According to r2SCAN+SOC, ZrSc2Ti3Sn3 (Amm2, #38) has a volume of 21.2 Å³ per atom. At the r2SCAN+D3(BJ) level, 1T-PtS2 shows a volume of 18.5 Å³ per atom. When it is measured, the volume is 18.26 Å³/atom (diffraction). According to MACE-MPA-0 (machine-learned potential), Sr3Al3Ge2NbO14 (P321, #150) has a volume of 13.7 Å³ per atom. At the DFT-r2SCAN level, CoRh3Sb4S4 (R3, #146) shows a volume of 18.1 Å³ per atom. At the MACE-MPA-0 (machine-learned potential) level, Mn5In2Al (I4/mmm, #139) (remark: doubtful: it relaxed to a cell whose proportions differ from the given one's by over 8%) shows a volume of 15.0 Å³ per atom. At the DFT-PBEsol level, La3CuSnS7 (P6_3, #173) shows a volume of 22.5 Å³ per atom. According to PET-OMAD-S (machine-learned potential), YCuSnS3 (P21/m) has a volume of 20.7 Å³ per atom. According to PET-OMAD-S (machine-learned potential), In3N2Sb (P31m, #157) (+1% uniaxial strain along [0001]) has a volume of 20.7 Å³ per atom. At the DFT-HSE06 level, FeB (P-6m2, #187) shows a volume of 7.8 Å³ per atom. As measured, FeB (Pnma) has a volume of 8.23 Å³/atom (300 K, diffraction). According to DFT-PBEsol, ordered Ta1.5Nb1.5W (Imm2, #44) has a volume of 17.0 Å³ per atom. At the rev-vdW-DF2 level, Ga2SSe2 (P-3m1, #164) shows a volume of 21.4 Å³ per atom. At the r2SCAN+D4 level, CO2-III (Cmce) (+1.5% biaxial strain in the (010) plane) shows a volume of 14.3 Å³ per atom. As measured, unstrained CO2 (Pa-3) has a volume of 14.82 Å³/atom (150 K, diffraction). At the DFT-HSE06 level, BaCa5ZrO8 (Immm, #71) shows a volume of 15.6 Å³ per atom. According to DFT-PBEsol, RuPd3Ir2Si3 (Amm2, #38) has a volume of 13.9 Å³ per atom. At the DFT-PBEsol level, In4Sn4BiSb3 (Pm) shows a volume of 28.8 Å³ per atom. At the N12 level, SrCoPdO6 (P312) shows a volume of 12.9 Å³ per atom. At the HSE06+D3 level, Kr (Fm-3m, #225) (at 4 GPa) shows a volume of 33.5 Å³ per atom. At the r2SCAN+D3(BJ) level, C7H6ClNO2 (P-1, #2) (at 6 GPa) (remark: doubtful: the cell isn't fully relaxed) shows a volume of 8.2 Å³ per atom. Experimentally, C7H6ClNO2 (P-1) at ambient pressure has a volume of 10.99 Å³/atom (293 K, diffraction). According to DFT-PBEsol, Zr2Ta2C3 (C2/m, #12) has a volume of 13.4 Å³ per atom. At the DFT (LDA) level, CH4N2Te (P2_12_12, #18) (at 0.5 GPa) shows a volume of 12.1 Å³ per atom. According to DFT-PBEsol, GeV5C5Sn (Pmm2, #25) has a volume of 13.4 Å³ per atom. At the DFT-PBEsol level, BiAgSeTe (R-3m, #166) shows a volume of 28.2 Å³ per atom. At the DFT-PBEsol level, AgSn2Sb3 (Cm) shows a volume of 33.4 Å³ per atom. According to PET-OMat-S (machine-learned potential), Ti2Pt8Zn3InGa2 (I4/mmm, #139) has a volume of 15.5 Å³ per atom.